We ran BEEF-vdW on Ru3Cu2Co7 (P3m1) and found that its computed band gap is 0.00 eV. When CdGa4Sb4Se (R3m) is calculated with HSE06, the computed band gap is 0.77 eV. We ran vdW-DF-cx on nickel (Ni) and found that its computed band gap is 0.00 eV. Experimentally, Ni (Fm-3m) has a band gap of 0 eV (a metal, no gap). When Ba6HfZr3O14 (Amm2) is calculated with HSE06, the computed band gap is 4.76 eV. When Ir2ZnAl (Fm-3m) is calculated with HSE06, the computed band gap is 0.00 eV. We ran r2SCAN on Ga6InP6Sb (R3m) and found that its computed band gap is 0.16 eV. We ran HSE06+D3(BJ) on C12H8O4S4 (C2221) (+2.4% biaxial strain in the (001) plane) and found that its computed band gap is 2.52 eV. We ran HSE06 on BaIn2O4 (P21/m) (+1.6% biaxial strain in the (100) plane) and found that its computed band gap is 3.58 eV. When unstrained BaIn2O4 (monoclinic, P21/c) is measured, the band gap is 2.8 eV (powder, diffuse reflectance).